compound & space group & case & theory & remark & result & experimental value \\
\hline
Al₆Rh₂CuCo₂Ru & Pmm2, #25 & - & HSEsol & - & electronic density of states near the Fermi level (within about 0.4 eV) 0.245 states/eV per atom & - \\
rhombohedral perovskite lanthanum orthochromite & - & - & r²SCAN & - & cell parameter a 5.534 angstrom; unit-cell edge length c 13.28 angstrom; crystallographic density Dx 6.756 g/cm3; nearest-neighbor distance averaged over all atoms 2.064 angstrom & a = 5.53, c = 13.354 Å (diffraction); LaCrO3 (perovskite, Pnma): density 6.74 g/cm³ \\
TiNi₄Sn₃ intermetallic & I4/mmm, #139 & - & BEEF-vdW & - & average volume per atom 16 Å³/atom & - \\
NbRu2Al & P4/mmm & - & AM05 & - & enthalpy of formation -0.6 eV atom⁻¹ & - \\
iridium platinum nickel silicide IrPtNi₄Si₆ & Pmm2, #25 & - & r²SCAN & - & enthalpy of formation -0.5 eV atom⁻¹ & - \\
chromium gallium carbide Cr₅Ga₂C₃ & R3̄m, #166 & external pressure of 12 GPa & GGA-PBEsol & - & electronic density of states near the Fermi level (within about 0.2 eV) 0.892 states/eV per atom & - \\
C16Co3CrNO14 & P21/m & at 4 GPa & DD-RSH-CAM & - & calculated E_gap 4.7 eV & - \\
niobium tungsten aluminum carbide NbW₂AlC₂ & P6₃/mmc, #194 & - & SevenNet-l3i5 (machine-learned potential) & - & arithmetic mean of the Voigt and Reuss shear moduli 75.14 GPa; aggregate Young's modulus Y (VRH) 203.8 GPa; c11 321.8 GPa; c12 176.9 GPa; c13 203.3 GPa; c33 318.6 GPa & - \\
InAlPAs & Cm & - & GGA-PBEsol & - & enthalpy of formation -0.3 eV atom⁻¹ & - \\
FeMn5 & P4/mmm & - & GGA-PBEsol & doubtful & enthalpy of formation 0.0 eV atom⁻¹ & - \\
IrNi5 & P-62m & at 8 GPa & HSEsol & - & net magnetization 0.8 μ_B/atom & - \\
nickel gallium phosphide Ni₅GaP & P4/mmm, #123 & - & r2SCAN+rVV10 & - & calculated E_gap 0.0 eV & - \\